First-principles data

At the DFT (PBEsol) level, an aluminum atom occupying a zinc lattice site (Al_Zn) (site 3 of 3) in LaYPd5Zn5 (P3m1) (1 in 15) shows a density of states within about 0.4 eV of the Fermi level of 0.431 states/eV per atom. At the DFT (PBE) level, a (10-10) film of Ta2C (about 8 Å thick, with W for the outermost Ta) shows a work function of 4.1 eV. At the DFT (PBE) level, the TiAl2 (001) surface (I41/amd) (18.1 Å film) shows a work function of 4.4 eV. According to r2SCAN meta-GGA, the CoFe (001) surface (Imma) (7.9 Å film) has a density of states within about 0.2 eV of the Fermi level of 0.553 states/eV per atom, a spin polarisation near the Fermi level of -59.12 % and a largest spin moment on one atom of 3.066 μB. According to DFT (PBE), an isolated sheet of gallium monotelluride (GaTe) (remark: doubtful) has an electron affinity of 3.9 eV. According to DFT (PBEsol), MnFe2Co (Imma) has a formation energy of 0.0 eV per atom. When MgAg (Pm-3m) is measured, the volume is 17.64 Å³/atom (diffraction). At the revPBE level, MgAg (Pm-3m) shows a volume of 19 Å³ per atom. At the HSEsol level, a bromine atom occupying a tellurium lattice site (Br_Te) in NiAs-type chromium(II) telluride (P63/mmc) (8.33% Br) shows a net spin moment of the cell of 49 μB and a largest spin moment on one atom of 4.064 μB. At the DFT (PBE) level, In3Al5GaN9 (P3) (far pair) shows a calculated widest gap near the Fermi level of 0.571 eV and a calculated gap between filled and empty levels of 0.571 eV. At the rev-vdW-DF2 level, a neutral silicon-on-germanium antisite (Si_Ge) (site 2 of 4) in Pt2GeSi (Pm) (32-atom cell, from the pure elements) (remark: doubtful: it includes the strain energy of another functional's geometry) shows a formation energy of -0.4 eV. According to r²SCAN+rVV10, an isolated sheet of Ge2SbBiS5 (P3m1) (2 layers) (remark: doubtful) has an electron affinity of 5.1 eV. According to PBE+D3(BJ), the (11-20) surface of Ag2ClBr (R-3m) (5.9 Å film) has an ionization energy of 5.4 eV.